| compound | symmetry | system | method | remark | result | experimental value |
|---|---|---|---|---|---|---|
| Sb4S5 | P21 | - | TASK | - | harmonic mean of the directional hole effective masses 1.397 m0 | - |
| ordered In0.2Al0.8N | I-4m2 | - | hybrid DFT (HSE06) | - | formation energy from the elements -1.13 eV/atom | - |
| InGaAlBAs3N | P1 | - | DFT (r2SCAN) | - | K0 95 GPa | - |
| Rb2PoI6 | I4/m | - | PBEsol0 | - | calculated direct gap Eg,dir 3.234 eV | - |
| CrRh | Pmma | - | r²SCAN+rVV10 | - | density of states within about 0.2 eV of the Fermi energy 0.991 states/eV per atom; mean Fermi speed 3.613 10⁵ m/s | - |
| Lu2Ti2O7 | C2/m | ε_[001] = -3%, uniaxial | DFT (PBEsol) | without LO-TO splitting | highest optical phonon frequency at Γ 852 cm⁻¹ | - |
| Cs3Rb2CuSb2 | R-3m | - | GW (G0W0 from PBEsol) | - | calculated electronic band gap 1.67 eV | - |
| ordered Mg0.75Zn0.25Se0.5Te0.5 | C2 | - | DFT (r2SCAN) | - | formation energy from the elements -1.10 eV/atom | - |
| CuSiP2 | I-42d | on the lattice of CuGeP2 | SCAN | - | density of states within about 0.2 eV of the Fermi energy 0.564 states/eV per atom | - |
| SrN3Br | P2_1/m | constrained to the SrN3Cl lattice | DFT (r2SCAN) | without LO-TO splitting | highest optical phonon frequency at Γ 2176 cm⁻¹ | - |
| CaPbSe2 | R-3m | - | PET-MAD-S 1.6 (machine-learned potential) | - | K0 49 GPa | - |
| AgAlSiS4 | I-4 | - | MACE-MPA-0 (machine-learned potential) | - | volume per atom 22.4 Å3/atom | - |
| ZnMoO4 | I4_1/a | at a pressure of 12 GPa | DFT (r2SCAN) | without LO-TO splitting | highest optical phonon frequency at Γ 882 cm⁻¹ | ZnMoO4 (P2/c) at ambient pressure: highest zone-centre phonon 878 cm⁻¹ (powder, FT-Raman) |
| Cu2Zn3 | R-3m | - | vdW-DF-C09 | - | volume per atom 12.4 Å3/atom | - |
| CrAu5 | Pmmm | - | hybrid DFT (HSE06) | - | density of states within about 0.4 eV of the Fermi energy 0.218 states/eV per atom; largest local magnetic moment (spin contribution) 4.122 μB | - |
| SrAgIn | Imm2 | - | DFT (r2SCAN) | - | density of states within about 0.4 eV of the Fermi energy 0.516 states/eV per atom | - |
| CuSiSO2 | Pmc2_1 | at a pressure of 4 GPa | rVV10 | doubtful: the k-mesh, or the interpolation on it, may be too coarse | net spin moment 0.08 μ_B/atom | - |
| Pd2Cu3In3 | P-62m | - | SOGGA11 | - | density of states within about 0.2 eV of the Fermi energy 0.237 states/eV per atom | - |
| Sc3CoIn2 | P4/mmm | -1.2% isotropic strain within the (110) plane | PET-OMat-S (machine-learned potential) | - | energy relative to the unstrained structure 2.771 meV atom⁻¹; average in-plane stress (σxx + σyy)/2 (tensile > 0) -1.906 GPa | - |
| TiSe2 | I4_1/amd | - | CHGNet 0.3.0 (machine-learned potential) | - | volume per atom 22.9 Å3/atom | TiSe2 (P-3m1): volume 21.60 Å³/atom (diffraction) |
| TiPd7 | I4/mmm | +2.4% biaxial strain in the (100) plane, other dimensions held | DFT (PBEsol) | - | lowest Γ-point phonon frequency excluding acoustic modes (imaginary reported as negative) 92.76 cm⁻¹ | - |
| IrPt3Rh4 | R-3m | at a pressure of 1.5 GPa | DFT (r2SCAN) | - | lowest Γ-point phonon frequency excluding acoustic modes (imaginary reported as negative) 103.2 cm⁻¹ | - |
| NbAuAl2 | P4/mmm | +2% biaxial strain in the (100) plane | PBEsol+DMFT | - | largest lasting magnetic moment of any d shell in the paramagnetic regime 0.117 μB; largest instantaneous d-electron local moment 1.729 μB; quasiparticle mass renormalisation 1.105 | - |
| NbIrSi | F-43m | - | M08-SO | - | calculated direct gap Eg,dir 4.316 eV | - |
| SbS2 | C2/m | - | HSE06+D3(BJ) | - | calculated electronic band gap 1.57 eV | - |
| CrSnS2 | R-3m | - | HSE12s | not the ground state | net spin moment 0.75 μ_B/atom | - |
| wurtzite CdSe | P6_3mc | ε_[11-20] = -0.75%, uniaxial | DD-r²SCANH | - | calculated electronic band gap 1.65 eV | unstrained CdSe (wurtzite, P63mc): band gap 1.75 eV (298 K) |
| Ga2AlPAs2 | Cm | - | DFT (PBEsol) | - | lowest Γ-point phonon frequency excluding acoustic modes (imaginary reported as negative) 82.13 cm⁻¹; κl,avg (300 K) 29.38 W m-1 K-1; average lattice thermal conductivity of the isotopically pure crystal at 300 K 29.82 W m-1 K-1 | - |
| dolomite-type SrMgC2O6 | - | - | r²SCAN+D3(BJ) | without LO-TO splitting | highest optical phonon frequency at Γ 1459 cm⁻¹ | - |
| MnCu | P4/mmm | - | MS-PBEl | - | volume per atom 12.8 Å3/atom | - |
| Cd3Se2Te | Imm2 | - | hybrid DFT (HSE06) | without LO-TO splitting | highest optical phonon frequency at Γ 182 cm⁻¹ | - |
| LaCu2Ga3 | P6/mmm | -1.6% biaxial strain in the (10-10) plane | r²SCAN+SOC | doubtful | energy relative to the unstrained structure 4.958 meV atom⁻¹ | - |